Cd$_3$HgZn$_2$Se$_6$ [#8] by r²SCAN -> ⟨d$_{NN}$⟩ (Se site, 4-fold coordination) 2.597 Å
TaNiSi [#216] by PET-OMat-S (machine-learned potential) (remark: without LO-TO splitting) -> highest Γ-point phonon frequency 302 cm^-1
wurtzite mercury(II) telluride [#186], started as Cmc21 by r2SCAN+rVV10 -> energy difference ΔE with respect to the wurtzite phase 0.00 meV/atom
K$_4$SbNbO$_6$ [#143] by GGA-PBE -> volume 18.1 Å³ per atom
α-zirconium [#194] by EAM (force field) (remark: without LO-TO splitting) -> highest Γ-point phonon frequency 200 cm^-1
SrCd$_4$S$_5$ [#166], at 1.5 GPa by MACE-MPA-0 (machine-learned potential) -> volume 21.6 Å³ per atom
Sn3PtS8 [R-3m] by vdW-DF -> volume 25.2 Å³ per atom
WSn$_2$S$_3$Se$_3$ [#156] by GGA-PBE -> density of electronic states g(E) within roughly 0.2 eV on either side of the Fermi level 0.203 states/eV per atom
antiperovskite Fe$_3$GaN by r²SCAN -> softest optical mode frequency at q = 0 (negative if unstable) 157.5 cm^-1
Ti$_4$CoAl$_7$ [#44], -4.5% biaxial strain in the (001) plane, other dimensions held by GGA-PBE -> density of electronic states g(E) within roughly 0.4 eV on either side of the Fermi level 0.548 states/eV per atom, E(ε) − E(0) 60.63 meV/atom, mean in-plane stress (negative in compression) -15.70 GPa
ZrNb$_5$CN$_5$ [#156], +3% uniaxial strain along [11-20] by r²SCAN -> mean transverse strain ε$_{trans}$ -0.676 %
TaNbCN [#8], Cm order with 62% unlike pairs by PET-OMat-S (machine-learned potential) -> total energy with respect to the Cm configuration with 75% unlike-atom pairs -0.383 meV/atom
Ag2PbGeTe4 [Ama2] by GGA-PBEsol (remark: doubtful: the gap is so narrow that the bands may be inverted) -> electron effective mass 0.28 m_e
Na2VMoO4 [C2/m], +1.5% biaxial strain in the (010) plane by GGA-PBEsol (remark: doubtful) -> volume 10.4 Å³ per atom
MgSnSTe [#123], at 1 GPa by GGA-PBE -> ΔV/V -1.928 %
TiMo [#65] by revPBE -> volume 16.3 Å³ per atom
ZrTi$_3$Si$_4$ [#6], +1.5% biaxial strain in the (001) plane by DFT-LDA -> density of electronic states g(E) within roughly 0.2 eV on either side of the Fermi level 0.311 states/eV per atom
Ti$_3$Nb$_2$N$_5$ [#166], at 3 GPa by DFT-LDA -> a-axis lattice constant 2.982 Å, c-axis lattice parameter 37.09 Å, ρ$_{calc}$ 6.967 g/cm³, mean NN distance 2.102 Å
AlB$_5$N$_6$ [#189], at 1 GPa by PBE+D3(BJ) -> volume 9.2 Å³ per atom
Mg2LaTaN4 [I-4m2] by PET-OMat-S (machine-learned potential) -> E$_{form}$ -0.99 eV atom⁻¹
Sr$_2$ZrTaO$_6$ [#123] by r²SCAN -> density of electronic states g(E) within roughly 0.2 eV on either side of the Fermi level 0.192 states/eV per atom
Ta$_2$W$_2$CN [#10], -0.75% uniaxial strain along [100] by r²SCAN -> a-axis lattice constant 4.731 Å, b lattice parameter 3.073 Å, c-axis lattice parameter 5.350 Å, ρ$_{calc}$ 16.13 g/cm³, mean NN distance 2.136 Å, shortest center-to-vertex distance in the Ta coordination polyhedron 2.146 Å
MgGeN$_2$ (magnesium germanium nitride) [#160], +0.8% biaxial strain in the (0001) plane by r²SCAN -> softest optical mode frequency at q = 0 (negative if unstable) 164.8 cm^-1
Th2PtAu3 [P-6m2] by r²SCAN -> volume 22.5 Å³ per atom
CaGe$_2$ (calcium digermanide) [#65] by GGA-PBEsol (remark: doubtful) -> ⟨v$_F$⟩ 7.440 10⁵ m/s
Fe$_2$PtPdNi$_8$ [#10], +2% biaxial strain in the (001) plane by EAM (force field) -> volume 11.8 Å³ per atom
cubic perovskite lanthanum aluminium oxide by PBE+D3(BJ) -> volume 10.9 Å³ per atom [lab value: volume 11.11 Å³/atom (diffraction)]
Sc$_2$InN$_3$ [#164], -2% biaxial strain in the (10-10) plane by r²SCAN -> total (electronic + ionic) dielectric constant 37.9
GeSi$_6$C [#8] by PET-OMat-S (machine-learned potential) -> E$_{form}$ 0.15 eV atom⁻¹
NbSi$_5$C$_6$ [#156], +0.8% biaxial strain in the (0001) plane by r²SCAN -> density of electronic states g(E) within roughly 0.4 eV on either side of the Fermi level 0.179 states/eV per atom, E(ε) − E(0) 2.541 meV/atom, mean in-plane stress (negative in compression) 4.386 GPa
Sn$_5$As$_3$ [#160] by GGA-PBEsol -> density of electronic states g(E) within roughly 0.2 eV on either side of the Fermi level 0.568 states/eV per atom
BaCaZr$_2$O$_6$ [#123] by GGA-PBE -> E$_{form}$ -3.22 eV atom⁻¹